| formula | space group | system | measured | functional | remark | net moment [μB/atom] |
|---|---|---|---|---|---|---|
| Mn3N | P6_322 | - | - | rMS-RPBEl | - | 2.20 |
| Fe3CoPd2 | C2/m | - | - | rVV10 | - | 1.71 |
| Ru2Ir9Co | P4/mmm | at 1.5 GPa | - | SCAN+rVV10 | - | 0.17 |
| GdTlSe2 | R-3m | - | - | DFT (PBEsol) | - | 1.75 |
| C6H8Cl6Cu2N4 | P-1 | -1.6% biaxial strain in the (001) plane | - | SOGGA11 | not the ground state | 0.08 |
| Ba3NbFe2S9 | P-3m1 | at 2 GPa | - | DFT (r2SCAN) | - | 0.56 |
| VZrPt2S8 | P3m1 | at 1.5 GPa | - | DFT (LDA) | - | 0.09 |
| CrRh2Se4 | C2/m | spins up-up-down | - | DFT (LDA) | - | 0.12 |
| C2CuN2Se2 | C2/m | at 0.5 GPa | - | optB88-vdW | - | 0.00 |
| Ag2CoGeSe4 | Pmn2_1 | spins 90° spiral | - | hybrid DFT (HSE06) | - | 0.00 |
| LuNdO2 | R-3m | - | - | hybrid DFT (HSE06) | - | 0.87 |
| La2FeNiO6 | R-3 | - | - | DFT (PBEsol) | doubtful: the cells may be in different spin or electronic states, so their differences needn't come from the stated change | 0.40 |
| MgV2P2O10 | C2/m | -1% uniaxial strain along [010] | - | PBEsol+SOC | - | 0.13 |
| WCo3 | P-6m2 | - | - | HSE12s | - | 1.58 |
| MnCo3 | R-3m | - | Co0.75Mn0.25 (alloy, Fm-3m): saturation moment per atom 0.5 μB (magnetisation) | DFT (r2SCAN) | - | 2.24 |
| Li14Mn2O9 | P-3 | +2% biaxial strain in the (0001) plane | - | PBEsol+SOC | - | 0.40 |
| NiGaF5 | Immm | - | - | hybrid DFT (HSE06) | - | 0.29 |
| Mn3Ge | Pm-3m | +1.5% uniaxial strain along [001] | unstrained Mn3Ge (D0_22, I4/mmm): saturation moment per atom 0.23 μB (298 K, composition Mn3.4Ge) | DFT (PBEsol) | - | 1.25 |
| TiMn2S6 | C2/m | at 2 GPa | - | rev-vdW-DF2 | - | 0.59 |
| MnNiV2O7 | C2 | -4.5% uniaxial strain along [001] | - | DFT (r2SCAN) | not the ground state | 0.64 |
| CuSnO2 | C2/m | - | - | HSE12 | - | 0.00 |
| Zr2MnS4 | Fd-3m | spins ferromagnetic | - | DFT (PBEsol) | - | 0.59 |
| Fe2AsI | R3m | on the lattice of Fe2AsBr | - | DFT (PBEsol) | - | 0.85 |
| Nb2Co8NiGa | P3m1 | - | - | TM | - | 0.59 |